First-principles data

lithium yttrium copper phosphide LiYCu2P2 (space group P-3m1), (10-10) surface, t_film = 3.4 Å | HISS | ionization energy 4.07 eV
cobalt selenide CoSe, As incorporated on the Se sublattice in a sheet, on 1 of 18 sublattice sites | PET-OMat-S (machine-learned potential) | substitution energy E_sub 0.49 eV
magnesium cadmium copper oxide MgCd2CuO4 (space group Cmmm) | DFT (PBEsol) (remark: doubtful: the cell and its end members may not have kept one structure) | energy relative to the composition-weighted average of MgCd3O4 and MgCu3O4 in their Cmmm forms 61.53 meV per atom
Pd-In compound Pd5In (space group R32), neutral interstitial B, 24-site supercell | r2SCAN+SOC | density of electronic states g(E) within roughly 0.4 eV on either side of the Fermi level 0.565 states/eV per atom
ordered In0.25Ga0.25Al0.5P (space group P-4m2), Cd incorporated on the Al sublattice (site 3 of 3), on 1 of 8 sublattice sites | PET-OMAD-S+D3(BJ) (machine-learned potential) | substitution energy E_sub 1.72 eV
Ti6ZnTe2 (space group P-62m) | r2SCAN meta-GGA | volume 17.9 A^3/atom
(100)-oriented CoPTe surface (space group Pmn21), t_film = 5.4 Å | DFT (PBEsol) | density of electronic states g(E) within roughly 0.2 eV on either side of the Fermi level 0.720 states/eV per atom
Y4OsBr4 (space group C2/c), Co substituting for Os, 1 in 4 | vdW-DF2 (remark: doubtful: it includes the strain energy of another functional's geometry) | substitution energy E_sub 1.28 eV
Hf2PbS4Te4Zr, atomically thin sheet | DFT (PBEsol) | density of electronic states g(E) within roughly 0.4 eV on either side of the Fermi level 0.363 states/eV per atom | mixing enthalpy ΔH_mix with respect to HfZrS2Te2 and HfPbS2Te2 in the same 2D structure -2.770 meV per atom
ordered Cd0.5Zn1.5SnO4 (space group R-3m) | DD-PBE0 | theoretical largest energy gap near the Fermi level 2.288 eV | theoretical HOMO-LUMO gap 2.288 eV
sodium gold antimonide Na2AuSb (space group Cmcm) | r2SCAN meta-GGA | length of lattice vector a 9.256 Å | lattice parameter b 7.513 Å | cell length c 5.910 Å; vs measured: a = 9.279 Å (on the paper's own axes)
zinc titanium oxide Zn2TiO4 (space group Fd-3m), neutral vacancy on the Ti sublattice, 28-site supercell | DD-PBE0 | theoretical largest energy gap near the Fermi level 2.350 eV | theoretical HOMO-LUMO gap 1.220 eV | total magnetic moment per cell 4 μ_B | largest on-site spin moment 0.757 μ_B; vs measured: undoped Zn2TiO4 (cubic inverse spinel, Fd-3m): optical gap = 3.56 eV (direct Tauc plot, phase assigned within multiphase powder, diffuse reflectance Tauc plot)
CuNi3Sn2Sb (space group Cm), (010) surface, 6.0 Å film | r2SCAN meta-GGA | specific surface energy 1.31 J m-2
iron germanide Fe5Ge (space group P-3m1), (11-20) surface, t_film = 8.0 Å | DFT (PBEsol) | density of electronic states g(E) within roughly 0.2 eV on either side of the Fermi level 0.965 states/eV per atom | spin polarization near E_F -26.33 % | largest on-site spin moment 2.546 μ_B
potassium gold selenide K3AuSe2 (space group R-3c), neutral vacancy on the Au sublattice, 24-site supercell | optPBE-vdW | theoretical largest energy gap near the Fermi level 1.928 eV | theoretical HOMO-LUMO gap 0.104 eV
scandium manganese germanide ScMnGe (space group P31m), neutral vacancy on the Sc sublattice, 27-site supercell | HSE06 hybrid DFT | density of electronic states g(E) within roughly 0.4 eV on either side of the Fermi level 0.415 states/eV per atom | spin polarization near E_F -43.16 % | total magnetic moment per cell 36.76 μ_B | largest on-site spin moment 4.232 μ_B
KCrC4H4O10 (space group C2/m), neutral Cr self-interstitial, 40-site supercell | HSE06 hybrid DFT | theoretical largest energy gap near the Fermi level 2.045 eV | theoretical HOMO-LUMO gap 2.045 eV | total magnetic moment per cell 8 μ_B | largest on-site spin moment 3.526 μ_B
hafnium oxide Hf4O5 (space group I4/m) | MACE-MPA-0 (machine-learned potential) | ΔE_f -2.68 eV atom⁻¹
Se5Te2Zn7 (space group R3m), neutral vacancy on the Zn sublattice (site 7 of 7), 42 atoms per supercell, pure elements as reference | HSE06 hybrid DFT (remark: doubtful: it includes the strain energy of another functional's geometry) | ΔE_f 4.11 eV
Sc-Zr-Rh-Zn compound ScZr2Rh4Zn (space group R-3m), (11-20) surface, t_film = 6.7 Å | r2SCAN meta-GGA | density of electronic states g(E) within roughly 0.2 eV on either side of the Fermi level 0.650 states/eV per atom
tungsten vanadium sulfide WVS4 (space group Pmma), atomically thin sheet, 2 layers thick | DFT-LDA | theoretical electronic band gap 0.00 eV
Y5Sb3 (space group P63/mcm), Lu substituting for Y (15-fold site), 1 in 20 | PET-MAD-S 1.6 (machine-learned potential) | substitution energy E_sub 0.38 eV
Ta-Pd compound TaPd3 (space group P21/m) | EAM (force field) | volume 16.0 A^3/atom; vs measured: TaPd3 (I4/mmm): volume = 15.01 Å³/atom (diffraction)
(010)-oriented ordered Pt3Ge1.5Si0.5 surface (space group Amm2), t_film = 7.0 Å | BEEF-vdW (remark: doubtful: it includes the strain energy of another functional's geometry) | specific surface energy 1.08 J m-2
ordered LaGa0.5Al3.5 (space group P4mm), Ce incorporated on the La sublattice (next to 12 Al and 4 Ga), on 1 of 8 sublattice sites | HSE06 hybrid DFT | density of electronic states g(E) within roughly 0.4 eV on either side of the Fermi level 0.374 states/eV per atom | spin polarization near E_F 0.53 % | total magnetic moment per cell 0.971 μ_B | largest on-site spin moment 0.999 μ_B
Zr2In (space group C2/m) | optB88-vdW | theoretical electronic band gap 0.00 eV
iron cobalt silicide Fe8Co2Si (space group C2/m), (100) surface, t_film = 13.7 Å | r2SCAN meta-GGA | WF 4.40 eV
cerium palladium antimonide CePdSb (space group P63/mmc) | HSE12 | density of electronic states g(E) within roughly 0.4 eV on either side of the Fermi level 0.260 states/eV per atom | spin polarization near E_F 26.22 % | largest on-site spin moment 1.004 μ_B; vs measured: CePdSb (phase not stated): ordered moment = 0.9 μB (for Ce, low temperature)
bismuth arsenide BiAs3 (space group R-3m), (0001) surface, t_film = 7.3 Å | v2-sregTM | WF 4.48 eV
zinc sulfide ZnS (space group P3m1), Fe incorporated on the Zn sublattice (site 1 of 8), on 1 of 24 sublattice sites | r2SCAN+rVV10 (remark: doubtful: the run may have ended in a false, metastable or unconverged electronic or spin state) | substitution energy E_sub 1.34 eV
(010)-oriented La6S2SeTe3 surface (space group C2/m), t_film = 6.4 Å | r2SCAN meta-GGA | WF 2.43 eV
sodium scandium silver chloride NaScAg2Cl6 (space group R3), Hg incorporated on the Ag sublattice (site 2 of 2), on 1 of 8 sublattice sites | HSE06 hybrid DFT | theoretical largest energy gap near the Fermi level 1.743 eV | theoretical HOMO-LUMO gap 1.207 eV | total magnetic moment per cell 1 μ_B | largest on-site spin moment 0.446 μ_B